DFT results

HfRu2B2 (I4/mmm) / MACE-MPA-0 (machine-learned potential) / lowest zone-centre optic mode frequency (negative when imaginary): 93.78 cm⁻¹
GeSi4 (I-4m2), at a pressure of 1 GPa / Tersoff (force field) (remark: without LO-TO splitting) / ω_max(Γ): 531 cm⁻¹
Au3In (I4/mmm) / r2SCAN meta-GGA / volume: 18 A^3/atom; vs measured: Au3In (Pmmn): volume = 17.98 Å³/atom (diffraction)
Li2BaTiO4 (I-42m) / MACE-MPA-0 (machine-learned potential) / lowest zone-centre optic mode frequency (negative when imaginary): 137.2 cm⁻¹
Zr3Sn (Pm-3m) / PBEsol+SOC / electronic density of states near the Fermi level (within about 0.2 eV): 1.270 states/eV per atom / Fermi-surface average of v_F: 3.035 10⁵ m/s
AgHg2GaSe2S2 (Fmm2) / HSE06 hybrid DFT / conduction-band effective mass: 0.09 m₀
Na2PtI6 (R-3), +3% uniaxial deformation along [11-20] / r2SCAN+D3(BJ) / calculated E_g (direct): 1.482 eV
Ti5Ru (Cmmm) / r2SCAN meta-GGA / lowest zone-centre optic mode frequency (negative when imaginary): 120.7 cm⁻¹
ZrTaV2Ge2 (P4mm) / HSE06 hybrid DFT / heat of formation: -0.7 eV atom⁻¹
BaLaZn2Ge2 (P-3m1) / r2SCAN meta-GGA / ab-plane electron-phonon resistivity at 300 K: 81.05 μΩ cm / c-axis resistivity due to electron-phonon scattering at 300 K: 538.5 μΩ cm / e-ph coupling constant: 0.436 / 300 K electron mean free path: 2.796 nm
Ti3InC2 (P63/mmc) / r2SCAN meta-GGA / calculated electronic band gap: 0.0 eV
TiCr2SiC4 (P3m1) / DFT-LDA (remark: doubtful: it includes the strain energy of another functional's geometry) / heat of formation: 0.2 eV atom⁻¹
Sn3Pb2Si3 (Amm2), at a pressure of 1 GPa / MACE-MPA-0 (machine-learned potential) (remark: without LO-TO splitting) / ω_max(Γ): 328 cm⁻¹
Ba2CoAuN (P4/mmm), at a pressure of 1.5 GPa / SOGGA / calculated electronic band gap: 0.0 eV
HfPd2Ag (I4/mmm), in the HfPd2Cu lattice / r2SCAN meta-GGA / calculated electronic band gap: 0.0 eV
GaSbTeO6 (P312) / r2SCAN meta-GGA / volume: 15 A^3/atom